{"formula": "C4H8N2O2S", "sg": "P-1", "xc": "GW (G₀W₀@r2SCAN)", "calculated direct gap E_g,dir [eV]": 5.126}
{"formula": "C12H16CdN2O8", "sg": "C2/m", "case": "6 GPa", "xc": "r2SCAN+D3(BJ)-ATM", "calculated direct gap E_g,dir [eV]": 3.443}
{"formula": "BF2", "sg": "P2_1/c", "case": "2 GPa", "xc": "HSE06+D3", "calculated direct gap E_g,dir [eV]": 6.903}
{"formula": "Föppl-structure LiO", "case": "ε_[1-100] = -1.5%, uniaxial", "xc": "HSE06 hybrid DFT", "calculated direct gap E_g,dir [eV]": 4.609, "hole conductivity effective mass (directional harmonic mean) [mₑ]": 2.687, "median optical excitation energy [eV]": 12.92, "strain energy [meV per atom]": 0.969, "uniaxial stress σ (positive in tension) [GPa]": -2.349, "observed": "unstrained LiO (P63/mmc): optical gap 3.0 eV (powder, 295 K, UV/Vis diffuse reflectance)"}
{"formula": "AgAuCl4", "sg": "C2/m", "case": "ε_[001] = +4.5%, uniaxial", "xc": "evGW0@r2SCAN", "calculated direct gap E_g,dir [eV]": 3.506}
{"formula": "AlNF", "sg": "C2/m", "case": "lattice parameters set to InNF values", "xc": "sX-LDA", "remark": "doubtful: it relaxed to a cell whose proportions differ from the given one's by over 8%", "calculated direct gap E_g,dir [eV]": 1.724, "hole conductivity effective mass (directional harmonic mean) [mₑ]": 1.247}
{"formula": "Cd2AsN3", "sg": "Cmc2_1", "xc": "HSE06 hybrid DFT", "calculated direct gap E_g,dir [eV]": 2.068}
{"formula": "C6H10N2O4", "sg": "Ibam", "case": "6 GPa", "xc": "DFT-LDA", "calculated direct gap E_g,dir [eV]": 1.454}
{"formula": "Zn4TaNbO9", "sg": "P3c1", "xc": "HSE06 hybrid DFT", "calculated direct gap E_g,dir [eV]": 4.540}
{"formula": "Ca2CdO2I2", "sg": "C2/m", "xc": "HSE06 hybrid DFT", "calculated direct gap E_g,dir [eV]": 4.043, "median optical excitation energy [eV]": 7.423}
{"formula": "SbNO", "sg": "I2_12_12_1", "case": "ε_[001] = -1.5%, uniaxial", "xc": "r2SCANh", "calculated direct gap E_g,dir [eV]": 2.778}
{"formula": "C7H5NS5", "sg": "P-1", "xc": "HSE06+D3(BJ)", "remark": "doubtful: the cells may differ in a second way, such as a distortion that only some of them made, so their differences needn't come from the stated change", "calculated direct gap E_g,dir [eV]": 1.870, "hole conductivity effective mass (directional harmonic mean) [mₑ]": 1.706}